DFT results

compound & symmetry & case & method & remark & result & experimental value \\
\hline
MgCu2In2S5 & Cm & - & PET-MAD-S 1.6 (machine-learned potential) & - & bulk modulus 67 GPa & - \\
ZrS$_{2}$ & R-3m, #166 & 2D form, 1 monolayer & rVV10 & - & ionization energy 6.60 eV & ZrS2 (P-3m1): ionisation energy = 6.9 eV (single crystal, (001) face, photoemission threshold) \\
AuPdPtTi & I-4m2, #119 & - & PET-OMat-S (machine-learned potential) & - & formation energy -0.65 eV/atom & - \\
Nb$_{2}$LaO$_{6}$ & C2/m, #12 & - & BEEF-vdW & doubtful: it includes the strain energy of another functional's geometry & formation energy -2.97 eV/atom & - \\
BiIn$_{2}$Ni$_{2}$ & P3m1, #156 & neutral nickel-on-bismuth antisite defect (Ni$_{\mathrm{Bi}}$), 30-atom host supercell, chemical potentials taken from the elemental phases & GGA-PBEsol & - & formation energy -0.11 eV & - \\
Al$_{3}$TiN$_{4}$ & I4/mmm, #139 & (100) facet, film 10.3 angstroms in thickness & HSE03 & - & calculated band gap 0.00 eV & - \\
RuMo$_{2}$Ti$_{2}$ & I4/mmm, #139 & scandium-for-titanium substitution (Sc$_{\mathrm{Ti}}$), substituted fraction x = 1/10 & GGA-PBEsol & - & substitution energy 0.70 eV & - \\
ZnBaCl$_{4}$ & Pbcn, #60 & (001) facet, film 10.2 angstroms in thickness & r²SCAN+D4 & - & ionization energy 8.06 eV & - \\
ZrY$_{2}$P$_{3}$ & I4/mmm, #139 & (100) facet, film 3.9 angstroms in thickness & r²SCAN & - & work function 3.24 eV & - \\
RuCrNb$_{2}$ & P4/mmm, #123 & (110) facet, film 4.4 angstroms in thickness & GGA-PBEsol & - & net magnetic moment 0.27 μB/atom & - \\
Zn$_{7}$MgS$_{5}$Te$_{3}$ & Cm, #8 & - & r²SCAN & - & calculated widest gap near the Fermi level 1.482 eV; calculated gap between filled and empty levels 1.482 eV & - \\
MoLa$_{2}$O$_{6}$ & P2$_{1}$/c, #14 & neutral missing lanthanum atom (V$_{\mathrm{La}}$), 36-atom supercell & r²SCAN & - & net spin moment of the cell 3 μB; largest spin moment on one atom 0.784 μB & - \\
PtFeHf$_{4}$ & P4/mcc, #124 & (101) facet, film 8.3 angstroms in thickness & r²SCAN+rVV10 & - & work function 3.95 eV & - \\
Hf3Ti2In & - & (010) film, about 13 Å thick ({110} on the underlying tetragonal axes), with Al for the outermost Ti & HSE & - & work function 4.16 eV & - \\
AlIr$_{2}$Ti & I4/mmm, #139 & - & r²SCAN & - & lattice constant a 4.108 Å; lattice constant c 6.747 Å & - \\
GeO$_{2}$ & C2/m, #12 & - & r²SCAN & - & volume 9.8 Å³/atom & GeO2 (P42/mnm): volume = 9.26 Å³/atom (diffraction) \\
MnSi$_{2}$ & - & slab cut parallel to the (001) plane, with a thickness of about 15 Å & WC & doubtful & work function 4.67 eV & - \\
Bi2STeI2 & Pm & sheet, 1 layer & GW (G0W0@PBEsol) & - & calculated band gap 2.53 eV & - \\
AuLaS$_{2}$ & Pc, #7 & neutral missing sulfur atom (V$_{\mathrm{S}}$) (next to 2 Au), 32-atom supercell & GW (G0W0@r²SCAN) & - & calculated widest gap near the Fermi level 2.934 eV; calculated gap between filled and empty levels 2.934 eV & - \\
Ni$_{8}$YMg$_{3}$ & R3m, #160 & calcium-for-magnesium substitution (Ca$_{\mathrm{Mg}}$) (next to 4 Mg and 12 Ni), substituted fraction x = 1/12 & r²SCAN & - & substitution energy 0.08 eV & - \\
TlHgAsS3 & Cmce & Au substituting for Hg, 1 in 4 & HSE & - & calculated widest gap near the Fermi level 0.958 eV; calculated gap between filled and empty levels 0.000 eV & - \\
CoMgAs & Pnma, #62 & - & r²SCAN & - & density of states within about 0.4 eV of the Fermi level 0.571 states/eV per atom & - \\
CdI$_{4}$Pb & C2/m & - & rVV10 & - & lowest optical phonon at the zone centre (negative if imaginary) 29.06 cm⁻¹ & - \\
YB$_{6}$ & Pm-3m, #221 & (110) facet, film 5.8 angstroms in thickness & HSE & - & calculated band gap 0.00 eV & - \\